tetragonal Cu2MgGeTe4 (I-4, tetragonal) / r²SCAN+rVV10 / mean atomic volume 28.0 A^3/atom
rhombohedral Mg2IrH7 (R-3m, rhombohedral) / r²SCAN / mean atomic volume 10.1 A^3/atom
cubic ZrAs (Fm-3m, cubic) / PBE / mean atomic volume 20.4 A^3/atom; vs measured: ZrAs (P63/mmc): volume = 20.16 Å³/atom (diffraction)
BaNb2O3N (Pmm2) / r²SCAN / mean atomic volume 14.7 A^3/atom
LaScSb (I4/mmm) / r²SCAN+rVV10 / mean atomic volume 28.6 A^3/atom
rhombohedral Ti2Mo5S13 (R3, rhombohedral) / LDA / mean atomic volume 16.6 A^3/atom
hexagonal GdHSe (P-6m2, hexagonal) / r²SCAN / mean atomic volume 17.2 A^3/atom
orthorhombic AcPt2Sn (Pmma, orthorhombic) / r²SCAN+rVV10 / mean atomic volume 23.5 A^3/atom
tetragonal KIrPtSb2 (I-4m2, tetragonal) / r²SCAN+rVV10 / mean atomic volume 24.8 A^3/atom
orthorhombic CaAu2 (Imma, orthorhombic) / r²SCAN+rVV10 / mean atomic volume 21.9 A^3/atom; vs measured: volume = 21.88 Å³/atom (diffraction)
La2CuGaSi (C2/m) / r²SCAN / mean atomic volume 23.3 A^3/atom
tetragonal GdNi2B2C (I4/mmm, tetragonal) / r²SCAN / mean atomic volume 10.9 A^3/atom